HSE predicts that ZrO2 in P42/nmc has a computed bandgap of 5.71 eV. In experiments on ZrO2 (P42/nmc), the band gap is 5.8 eV (tetragonal).
r2SCAN+D3(BJ)-ATM gives the (110) surface of Sc3Y2N5 in I4/mmm (4.7 Å film) a computed bandgap of 0.89 eV.
GGA-PBEsol predicts that the (110) surface plane of AlCuMn$_2$ in Pmmm (4.3 Å thick film) has a computed bandgap of 0.00 eV.
MS2 predicts that a 2D sheet of HfSSe in P3m1 (3L) has a computed bandgap of 0.79 eV.
HSE06@PBE gives the (0001) surface plane of low quartz (SiO$_2$) (9.2 Å thick film) a computed bandgap of 5.50 eV. In experiments on bulk SiO2 (quartz, P3121), the band gap is 9.0 eV (approximate).
GGA-PBE gives ordered Si$_{0.25}$Ge$_{0.75}$ in P3m1 a computed bandgap of 0.00 eV.
GGA-PBE predicts that a 2D sheet of ZrSSe in P-3m1 (1 monolayer) has a computed bandgap of 0.88 eV. Experiment gives ZrSSe (P-3m1) a band gap of 1.46 eV (single crystal, n-type, approximate).
GGA-PBEsol predicts that the (100) surface plane of WP$_2$ in C2/m (14.8 Å thick film) has a computed bandgap of 0.00 eV. Experimentally, bulk WP2 (Cmc21) has a band gap of 0 eV (a metal, no gap).